## rhombohedral La1 Li6 Sb3 [No. 166]
r2SCAN results
volume: 21 Å³ per atom

## orthorhombic Co1 O4 V1 [No. 63]
r2SCAN+U results
energy of formation: -1.8 eV per atom

## cubic As1 Se3 Tb3 [No. 214]
HSE06 results
remark: 4f levels left out
calculated band gap: 1.0 eV

## orthorhombic In1 Mg2 N1 [No. 63]
r2SCAN results
energy of formation: -0.6 eV per atom

## monoclinic Co6 H5 O12 [No. 11]
r2SCAN results
bulk modulus: 168 GPa

## Co2MnGe [Fm-3m]
r2SCAN results
energy of formation: -0.3 eV per atom
expt.: formation enthalpy -127 kJ/mol (give or take 0.031, at 298 K, by direct synthesis calorimetry)

## orthorhombic ordered W0.5Mo0.5Se2 [No. 40]
r2SCAN+rVV10 results
calculated band gap: 1.2 eV
expt.: W0.5Mo0.5Se2 (monolayer, P63/mmc): optical gap 1.63 eV (monolayer, 12 K, photoluminescence)

## rhombohedral Cu3 Mg2 Rh1 [No. 166]
RPBE results
remark: +2.28 eV and +2.80 eV on other faces
adsorption energy of C by RPBE: 3.37 eV

## hexagonal As3 O12 Pb4 Rb1 [No. 173]
r2SCAN+rVV10 results
bulk modulus: 44 GPa

## triclinic Mg2 N5 Sb1 Sc2 [No. 2]
HSE06 results
calculated band gap: 2.9 eV

## orthorhombic Mo3 Ni1 Pt2(023) slab [No. 59], non-spin-polarized
r2SCAN results
work function: 4.7 eV

## tetragonal O4 Pd1 Zn3 [No. 131]
the study of doping limits (r2SCAN, against HSE06's band edges) results
n-type doping limit below the conduction-band bottom: -0.23 eV

## orthorhombic In7 Pd22 V3 [No. 69]
r2SCAN results
net moment: 0.0 μB per atom

## Ba2MgCl6 [P-3], ion: Mg, by: vacancy, directions: 1
a search for hops corrected in HSE06 (with a learned potential, which alone relaxed some or all structures) results
migration barrier for Mg by vacancies along the easiest path, by HSE06: 0.85 eV

## tetragonal La2 Sb1 [No. 139]
r2SCAN+rVV10 results
bulk modulus: 56 GPa

## MnAl [C2/m], (100) surface
r2SCAN results
surface energy: 1.4 J/m²

## Zn5Ga2O8 [R3m]
r2SCAN results
volume: 11 Å³ per atom

## trigonal Na1 O12 Sr9 Tl5 [No. 157]
r2SCAN+rVV10 results
bulk modulus: 48 GPa

## hexagonal Si2 Ti3 [No. 186]
r2SCAN results
remark: the magnetic order is undecided
net moment: 0.0 μB per atom

## fergusonite LuNbO4
a fit to the RPA's screening (on r2SCAN's bands) results
inverse range of the screening: 1.49 Å⁻¹

## orthorhombic Ba1 Cu1 La1 Te3 [No. 63]
HSE06 results
calculated band gap: 1.4 eV

## hexagonal Ge3 Hf5 [No. 193]
r2SCAN results
net moment: 0.0 μB per atom

## orthorhombic Cu2 Nd2 O5 [No. 55]
r2SCAN results
energy of formation: -2.3 eV per atom

## rhombohedral ordered W0.6Mo0.4O3 [No. 161]
r2SCAN+U+rVV10 results
volume: 13 Å³ per atom